| Compound | Space group | Case | measured | Functional | Result |
|---|---|---|---|---|---|
| TiO2(B) | C2/m | - | - | PBEsol | E − E(Pbcn) -11.61 meV atom⁻¹ |
| wurtzite magnesium telluride | - | at 3 GPa | MgTe (P63mc) at ambient pressure: volume = 32.42 Å³/atom (diffraction) | MACE-MPA-0 (machine-learned potential) | volume per atom 32.1 Å³ per atom |
| defect chalcopyrite cadmium gallium selenide | - | +1.5% biaxial strain in the (110) plane | unstrained CdGa2Se4 (I-4): smallest direct gap = 2.43 eV (direct, optical absorption) | PBE | theoretical lowest direct bandgap 1.232 eV |
| CsCl-type iron rhodium | - | - | a = 2.997 Å (CsCl, ferromagnetic phase, above about 350 K) | PBEsol | cell parameter a 2.964 angstrom; crystallographic density Dx 10.12 g/cm3; average nearest-neighbor distance 2.567 angstrom; shortest Rh–neighbor distance in the first coordination shell 2.567 angstrom; first-shell Rh bond distance (max.) 2.567 angstrom |
| 4H-tin diselenide | - | - | SnSe2 (phase not stated): band gap = 1.0 eV (single crystal, indirect, forbidden transitions, optical absorption) | GW (G0W0@PBE) | theoretical Eg 0.60 eV |
| HfCoSi | No. 216 | - | - | r2SCAN | mean density of states in a window of roughly ±0.2 eV centred on EF 0.863 states/eV per atom; average vF 2.340 10⁵ m/s; spin polarisation near the Fermi level -72.12 %; highest spin moment of any atom 0.665 μ_B |
| TlGa₃AlP₅ | No. 160 | - | - | r2SCAN | ΔEf -0.39 eV/atom |
| CdPbSe₂ | No. 156 | on the lattice of CdHgSe2 | - | PET-OMat-S (machine-learned potential) | lowest ω_opt(Γ) (< 0 if imaginary) -25.46 1/cm |
| WO3 | Cmcm | +1.6% biaxial strain in the (010) plane | unstrained WO3 (P21/c): smallest direct gap = 3.5 eV (direct optical gap, photoelectrochemical) | PBE | theoretical lowest direct bandgap 1.309 eV |
| half-Heusler ScPdSb | - | - | - | r2SCAN | B0 109 GPa |
| AlInSb₂ | No. 216 | - | - | LDA | theoretical Eg 0.58 eV |
| GeSi₃ | No. 160 | +1.5% biaxial strain in the (0001) plane | - | SevenNet-l3i5 (machine-learned potential) | volume per atom 21.6 Å³ per atom |